[rev-vdW-DF2] PbCdTe2 (P-6m2): N(E) within ~0.2 eV of E_F = 0.377 states/eV per atom
[PBE] ordered ZrSe₁.₅S₀.₅, 2D form: formation energy = -1.4 eV per atom
[PET-OMat-S (machine-learned potential)] Pd₃Ag₃Sn₂ (Pmm2): incompressibility = 107 GPa
[PBE] magnesium tin nitride (P3m1): V/N = 14 Å³ per atom
[PBEsol] ZrNb3Si2Ge2 (Pmm2), -1.6% biaxial strain in the (001) plane: computed band gap E_g = 0.0 eV
[PET-OMAD-S (machine-learned potential)] ordered Sn₁.₅Ge₀.₅C (P3m1): elastic modulus C11 = 125.0 GPa, elastic modulus C12 = 53.98 GPa, elastic modulus C13 = 32.32 GPa, elastic modulus C33 = 108.5 GPa, elastic modulus C44 = -14.57 GPa
[PET-OMAD-S (machine-learned potential)] Ba₂BiNbO₆ (Amm2), pressurized to 7.5 GPa: V/N = 15 Å³ per atom
[LDA] ordered Zn₀.₇₅Hg₀.₂₅Se (R3m): V/N = 23 Å³ per atom
[r²SCAN+D3(BJ)] chromium(II) iodide (P2₁), biaxially strained by +1.5% in the (010) plane: m_e* = 1.24 m_0
[PBE] C15 CaAl₂ (Fd3̄m): formation energy = -0.3 eV per atom; vs experimental value: formation enthalpy -100 kJ/mol
[EAM (force field)] Au₂Ag₃Pd₃ (P4mm): V/N = 16 Å³ per atom
[PBEsol] NaCl-type lanthanum monosulfide: formation energy = -2.2 eV per atom; vs experimental value: formation enthalpy -109 kcal/mol (298 K)
[PBE] ordered In₀.₅Ga₀.₅P (Cm), uniaxial ε_[100] = +1.5%, ε_⊥ = 0: m_e* = 0.06 m_0; vs experimental value: In0.5Ga0.5P (alloy, F-43m): electron mass 0.092 m_e (film, optically detected cyclotron resonance)
[HSE06] luzonite-type In₀.₇₅Ga₀.₂₅As (P4̄3m): computed smallest direct gap = 0.495 eV; vs experimental value: In0.75Ga0.25As (alloy, F-43m): band gap 0.57 eV (12 K, band-to-band photoluminescence peak)
[Stillinger-Weber (force field)] Cd2HgZn3S6 (P3m1): polycrystalline shear modulus in the Voigt-Reuss-Hill approximation = 33.78 GPa, E_VRH = 88.99 GPa, elastic modulus C11 = 135.5 GPa, elastic modulus C12 = 57.25 GPa, elastic modulus C13 = 53.64 GPa, elastic modulus C33 = 130.6 GPa
[SevenNet-l3i5 (machine-learned potential)] NbO2 (C2/m): V/N = 14 Å³ per atom; vs experimental value: NbO2 (I41/a): volume 11.69 Å³/atom (diffraction)
[r2SCAN] magnesium germanide (Fm3̄m), lattice parameters set to Mg₂Sn values: nearest-neighbor distance averaged over all atoms = 2.922 Å, mean distance d_avg of the 8 nearest atoms from the Ge site = 2.922 Å
[r2SCAN] TaNb₅P₆ (Cm): unit-cell parameter a = 11.91 Å, unit cell dimension b = 3.334 Å, c lattice constant = 10.01 Å, density = 7.233 g cm⁻³, nearest-neighbor distance averaged over all atoms = 2.536 Å, β (conventional cell) = 106.2 degrees
[rVV10] zirconium ditelluride (Pa3̄): density = 6.135 g cm⁻³, nearest-neighbor distance averaged over all atoms = 2.960 Å, unit-cell parameter a = 7.212 Å, shortest Zr–X distance (X any atom) = 2.960 Å; vs experimental value: ZrTe2 (P-3m1): density 6.38 g/cm³
[r2SCAN] Na₂V₂B₂O₇ (P3̄1c): net magnetic moment μ = 0.0 μB/atom
[PBE] Ag₂Cu₃InSn₂ (Pm), strained +3% in shear between [001] and [010]: N(E) within ~0.2 eV of E_F = 0.350 states/eV per atom, strain energy = 1.355 meV per atom, shear stress σ_s = 0.757 GPa
[PET-MAD-S 1.6 (machine-learned potential)] Nb5MoC3P3 (P3m1) (remark: without LO-TO splitting): maximum zone-center phonon frequency (no LO-TO splitting) = 638 cm⁻¹
[rev-vdW-DF2] gray tin (tin): incompressibility = 33 GPa; vs experimental value: bulk modulus 42.6 GPa (α (diamond cubic))
[PBE] NaMnAs (P4/nmm): net magnetic moment μ = 0.0 μB/atom